Li7TaO6 (R3) by AM05 → hole effective mass mh* harmonically averaged over directions 1.166 mₑ
rock salt lead telluride (Fm-3m) by PBEsol → bulk modulus K 45 GPa; vs lab value: bulk modulus 41.1 GPa (single crystal, 303.2 K, from single-crystal elastic constants)
hcp Li (P63/mmc) by BLYP → mean density of states in a window of roughly ±0.2 eV centred on EF 0.489 states/eV per atom, average electron speed at the Fermi level 7.609 10⁵ m/s, ħω_p (directional average) 6.581 eV, in-plane Drude plasma frequency 6.578 eV, c-axis Drude plasma frequency 6.587 eV, ρ × λ (directional average) 9.367 10⁻¹⁶ Ω m²; vs lab value: Li (Im-3m): plasma energy 6.4 eV (by fitting optical data), plasma energy 6.4 eV (Drude fit to optical data)
Ge2O3H2 (R-3) by rev-vdW-DF2 → hole effective mass mh* harmonically averaged over directions 2.694 mₑ
SnSiO4 (C2221) by optB88-vdW (remark: doubtful: it relaxed to a cell whose proportions differ from the given one's by over 8%) → hole effective mass mh* harmonically averaged over directions 4.913 mₑ
monoclinic MgZn2O3 (Cm), uniaxial strain ε = +2.4% along [100] by LDA → hole effective mass mh* harmonically averaged over directions 0.669 mₑ
tetragonal Hg2ZnSe3 (I-4m2) by PBE → mean atomic volume 28.2 Å³ per atom
GaAlN2 (R-3m), at 12 GPa by PBEsol → mean atomic volume 8.5 Å³ per atom
trigonal ordered PtS0.75Se1.25 (P3m1), (0001)-plane biaxial strain: +2.4% by r²SCAN+D3(BJ) → mean density of states in a window of roughly ±0.4 eV centred on EF 0.198 states/eV per atom, E_strained − E_unstrained 13.13 meV/atom, average in-plane stress (tensile positive) 4.298 GPa
BaSrZr2O6 (Fm-3m) by WC (remark: doubtful) → hole effective mass mh* harmonically averaged over directions 1.192 mₑ
hexagonal trititanium aluminide (P63/mmc) by PBEsol → mean atomic volume 16.1 Å³ per atom; vs lab value: volume 16.72 Å³/atom (300 K, diffraction)
GaB3N2Sb2 (Pmm2) by rev-vdW-DF2 → mass density 4.710 g cm⁻³, mean nearest-neighbour distance 1.703 Å, lattice parameter a 3.328 Å, unit-cell edge length b 6.731 Å, c 5.880 Å, avg. 1NN shell distance (Sb site) 2.169 Å
PbMnCl2I2, sheet by PBEsol → ionization potential (IP) 5.88 eV
triclinic IrCu (P-1) by PET-OMAD-S (machine-learned potential) → Hill shear modulus 51.59 GPa, modulus of elasticity (Hill average) 143.4 GPa, ν (Hill average) 0.390, isotropic aggregate VP 4.263 km/s, transverse elastic wave velocity in the polycrystal 1.812 km/s, ΘD (elastic) 256.0 K
BiSb3Se2Te4, 2D form, +1.6% in-plane uniaxial strain perpendicular to the shortest lattice vector, other dimensions fixed by PET-OMAD-S (machine-learned potential) → E_strained − E_unstrained 1.196 meV/atom, 2D uniaxial stress σ (positive in tension) 0.779 N/m
GaAlAsSb (R3m) by LDA (remark: without LO-TO splitting) → highest Γ-point phonon frequency 330 cm^-1
zinc blende Si0.5Ge0.5, (001)-plane biaxial strain: -0.75% by GW (G₀W₀@PBE) → theoretical minimum direct energy gap 2.213 eV
tetragonal ordered SnSe0.2Te0.8 (I4/mmm) by PBEsol (remark: without LO-TO splitting) → highest Γ-point phonon frequency 127 cm^-1
rhombohedral AuGaSTe (R3m), with the lattice vectors of AuInSTe by PBE (remark: doubtful) → avg. 1NN shell distance (Ga site) 2.300 Å
monoclinic CoNi3GeSi3 (Pm), (001)-plane biaxial strain: -1% by PBE (remark: doubtful: the average over energy may be far from the value at the Fermi level itself, and can even change the other way) → mean density of states in a window of roughly ±0.2 eV centred on EF 0.285 states/eV per atom
hexagonal Zr2Fe3Ge (P63/mmc), uniaxial strain ε = +3% along [0001] by AM05 → mean density of states in a window of roughly ±0.4 eV centred on EF 0.669 states/eV per atom, spin polarisation in the vicinity of the Fermi level -5.54 %, largest single-site spin moment (m_max) 1.712 μ_B
hexagonal ordered NiP0.5As0.5 (P-6m2), (0001)-plane biaxial strain: +1% by BLYP → mean atomic volume 14.7 Å³ per atom
trigonal K3NaCr2O8, pressurized to 3 GPa by PBEsol → mean atomic volume 14.4 Å³ per atom; vs lab value: K3NaCr2O8 (P-3m1) at ambient pressure: volume 15.97 Å³/atom (diffraction)
orthorhombic NiCu (Cmmm) by WC → theoretical band gap 0.00 eV
SiO2 (Imma) by PBE → CBM effective mass 0.61 mₑ; vs lab value: SiO2 (amorphous): electron mass 0.5 m_e (film, tunnelling effective mass, thermally grown thin oxide, Fowler-Nordheim tunnelling)
MgCd3Zn4O8 (P3m1) by MACE-MPA-0 (machine-learned potential) → frequency of the lowest Γ-point optical mode (negative values denote imaginary frequencies) 52.76 cm^-1
YScAlN3 (P3m1) by PBEsol → bulk modulus K 203 GPa
cubic ordered W0.5Mo0.5O3 (Fm-3m) by PET-OMat-S (machine-learned potential) → bulk modulus K 205 GPa
monoclinic ordered Hf0.6Zr0.4N (C2/m), -2.4% strain along [001], no Poisson relaxation by PBE → N(EF) 0.297 states/eV per atom, E_strained − E_unstrained 12.35 meV/atom, uniaxial stress (+ tensile, − compressive) -14.28 GPa
monoclinic IrRhPd2 (C2/m), uniaxial strain ε = -3% along [001] by MACE-MPA-0 (machine-learned potential) → E_strained − E_unstrained 13.24 meV/atom, uniaxial stress (+ tensile, − compressive) -9.638 GPa
orthorhombic HfZrTi2Si4 (Pmmm), pressurized to 12 GPa by r2SCAN → mean atomic volume 14.8 Å³ per atom
trigonal Zr2HfC3 (P-3m1) by PBE → E_form -0.95 eV atom⁻¹